{"formula": "CsInO2 (11-20) surface", "sg": "P63/mmc, No. 194", "case": "t_film = 5.1 Å", "xc": "GGA-PBEsol", "electron affinity [eV]": 2.12}
{"formula": "CrB-type NiZr (001) surface", "case": "t_film = 12.2 Å", "xc": "SCAN", "density of states within about 0.2 eV of the Fermi level [states/eV per atom]": 0.734}
{"formula": "InN3ScY", "sg": "P3m1, No. 156", "case": "barium replacing yttrium (site 1 of 2), 1 out of 6", "xc": "GGA-PBEsol", "calculated widest gap near the Fermi level [eV]": 0.916, "calculated gap between filled and empty levels [eV]": 0.000}
{"formula": "sulvanite-type copper niobium sulfide", "sg": "P-43m, No. 215", "experimental value": "volume = 20.80 Å³/atom (294 K, diffraction)", "xc": "GGA-PBE", "volume [Å³/atom]": 21.3}
{"formula": "alpha-cristobalite silicon dioxide (001) surface", "sg": "P41212, No. 92", "case": "t_film = 5.3 Å", "experimental value": "SiO2 (amorphous): electron affinity = 0.9 eV (300 K, approximate)", "xc": "GGA-PBE", "electron affinity [eV]": 4.56}
{"formula": "thallium bismuth telluride", "sg": "R-3m, No. 166", "case": "zinc replacing thallium, 1 out of 7", "xc": "HSE", "calculated widest gap near the Fermi level [eV]": 0.281, "calculated gap between filled and empty levels [eV]": 0.000, "largest spin moment on one atom [μB]": 0.186}
{"formula": "dicobalt boride", "sg": "I4/mcm, No. 140", "experimental value": "ordered moment = 0.8 μB (tetragonal CuAl2-type, for Co)", "xc": "LDA", "density of states within about 0.2 eV of the Fermi level [states/eV per atom]": 1.125, "spin polarisation near the Fermi level [%]": -48.50, "largest spin moment on one atom [μB]": 0.796}
{"formula": "S8Sn3Zr", "sg": "P2/m, No. 10", "case": "2D sheet, number of layers: 2", "xc": "PBE+D3(BJ)", "electron affinity [eV]": 5.85}
{"formula": "CHf2N2Zr", "sg": "P-3m1, No. 164", "xc": "PET-OMat-S (machine-learned potential)", "elastic constant C44 [GPa]": 165.1, "Poisson's ratio (Hill average)": 0.242, "longitudinal speed of sound in a polycrystal [km/s]": 6.287, "transverse speed of sound in a polycrystal [km/s]": 3.668, "elastic Debye temperature [K]": 527.2}
{"formula": "AlB5As6", "sg": "Pm", "case": "neutral As vacancy (site 4 of 6), 24-atom cell, from the pure elements", "xc": "r²SCAN", "remark": "doubtful: it includes the strain energy of another functional's geometry", "formation energy [eV]": 2.39}
{"formula": "WSe2", "sg": "P63/mmc", "case": "Sc substituting for W, under -4.5% of biaxial strain in the (0001) plane, 1 in 8", "xc": "PBE+D3(BJ)", "lattice constant a [Å]": 3.133, "lattice constant c [Å]": 13.12, "mean distance from the doped site to its 6 nearest neighbours [Å]": 2.582, "change in volume per atom [%]": 0.698}
{"formula": "zirconium germanate", "sg": "I41/a, No. 88", "xc": "HSE06@PBE", "calculated smallest direct gap [eV]": 5.839}
{"formula": "AlAsBiGa (11-20) surface", "sg": "R3m, No. 160", "case": "t_film = 12.6 Å", "xc": "r²SCAN", "surface energy [J/m2]": 0.42}
{"formula": "Cd5HgS6", "sg": "P3m1, No. 156", "case": "neutral mercury-on-cadmium antisite defect (site 3 of 5), periodic cell with 36 atoms", "xc": "HSE06@PBE", "calculated widest gap near the Fermi level [eV]": 1.469, "calculated gap between filled and empty levels [eV]": 1.469}
{"formula": "bcc lithium metal", "experimental value": "volume = 21.61 Å³/atom (293 K, diffraction)", "xc": "GGA-PBE", "volume [Å³/atom]": 20.4}
{"formula": "CGeSi2", "sg": "P3m1, No. 156", "case": "phosphorus replacing germanium (site 2 of 3), 1 out of 9", "xc": "LDA", "remark": "doubtful: it includes the strain energy of another functional's geometry", "substitution energy [eV]": -1.08}
{"formula": "CrGe2Si2W (010) surface", "sg": "Amm2, No. 38", "case": "t_film = 6.9 Å", "xc": "GGA-PBE", "remark": "doubtful", "density of states within about 0.2 eV of the Fermi level [states/eV per atom]": 0.859}
{"formula": "In5P3Sb2", "sg": "I-4m2", "case": "(100) surface, 8.7 Å film", "xc": "r²SCANh", "electron affinity [eV]": 3.72}
{"formula": "ordered Si0.5Ge0.125Sn0.375", "sg": "P2, No. 3", "case": "neutral germanium vacancy, pure-element reservoirs, 32-atom supercell", "xc": "r²SCAN", "formation energy [eV]": 1.91}
{"formula": "InGaAl2O6", "sg": "R3", "case": "neutral Al vacancy (site 1 of 2), 40-atom cell", "xc": "r²SCAN", "calculated widest gap near the Fermi level [eV]": 2.868, "calculated gap between filled and empty levels [eV]": 0.391}
{"formula": "As4Sb4Se5STe6", "sg": "P-1", "xc": "PBE+D3(BJ)", "density [g/cm³]": 6.149, "mean distance to the nearest neighbour [Å]": 2.750, "lattice constant a [Å]": 8.046, "lattice constant b [Å]": 8.066, "lattice constant c [Å]": 9.774, "mean distance from S to its 3 nearest neighbours [Å]": 2.829}
{"formula": "zincblende indium(III) nitride (110) surface", "case": "t_film = 5.4 Å", "xc": "r²SCAN", "ionization energy [eV]": 5.27}
{"formula": "β-diantimony tetroxide (001) surface", "case": "t_film = 6.5 Å", "xc": "PBE+D3(BJ)", "remark": "doubtful: it includes the strain energy of another functional's geometry", "surface energy [J/m2]": 1.64}
{"formula": "Co4La3Sn13", "sg": "Pm-3n, No. 223", "case": "neutral tin vacancy (12-fold site), periodic cell with 40 atoms", "xc": "GGA-PBE", "density of states within about 0.4 eV of the Fermi level [states/eV per atom]": 0.397}